WC run on MgBiS2Br, slab model of the (100) surface, about 13 Å thick (on the ordered crystal's own axes) finished: ionization energy = 5.11 eV
PBEsol+DMFT run on RuFeP2 (space group Pmc21), neutral N interstitial, 32-atom cell finished: largest lasting moment of a d shell in the paramagnet = 0.347 μB, largest instantaneous moment of a d shell = 1.646 μB
r²SCAN+rVV10 run on Ba4PtO6 (space group R-3c), Fe atom occupying a Pt lattice site, 1 in 4 finished: substitution energy = -1.14 eV
optB88-vdW run on CuCr5Se8 (space group I-4m2), neutral Cr vacancy (6-fold site), 28-atom cell finished: density of states within about 0.4 eV of the Fermi level = 0.397 states/eV per atom, spin polarisation near the Fermi level = 71.54 %, net spin moment of the cell = 24.07 μB, largest spin moment on one atom = 3.225 μB
HISS run on Ca3SiO (space group Imma), Hf substituting for Ca (10-fold site), 1 in 18 (remark: doubtful) finished: net spin moment of the cell = 0.250 μB, largest spin moment on one atom = 0.141 μB
HSE06 run on RaMn2O3 (space group C2/m), Fe atom occupying a Mn lattice site, 1 in 12 finished: calculated gap between filled and empty levels = 2.097 eV, net spin moment of the cell = 1 μB, largest spin moment on one atom = 4.264 μB
LDA run on Pb5CdS3Se3 (space group Pmm2), neutral Pb vacancy (site 4 of 5), 24-atom cell, from the pure elements (remark: doubtful: it includes the strain energy of another functional's geometry) finished: defect formation energy = 2.47 eV
r2SCAN run on IrAl3 (space group Cmcm) finished: energy of formation = -0.69 eV/atom
r²SCAN+SOC run on Y3Si (space group Pnma), (010)-oriented surface, 9.0 Å film finished: density of states within about 0.2 eV of the Fermi level = 1.089 states/eV per atom
DD-r²SCANH run on TiO2-II (space group Pbcn) finished: calculated widest gap near the Fermi level = 4.337 eV, calculated gap between filled and empty levels = 4.337 eV; vs experiment: TiO2 (Pbcn): optical gap = 3.18 eV (nanostructure, roughly, taken as an indirect gap, at an unstated temperature, by EELS and diffuse reflectance, on a nanocrystalline powder)
SCAN+rVV10 run on NbSnS2Se2 (space group C2/m), two-dimensional (2D) nanosheet, 1 layer finished: density of states within about 0.2 eV of the Fermi level = 0.419 states/eV per atom
HSE06 run on CdS (space group R3m), neutral O interstitial, 40-atom cell finished: largest shift of a host atom = 0.566 Å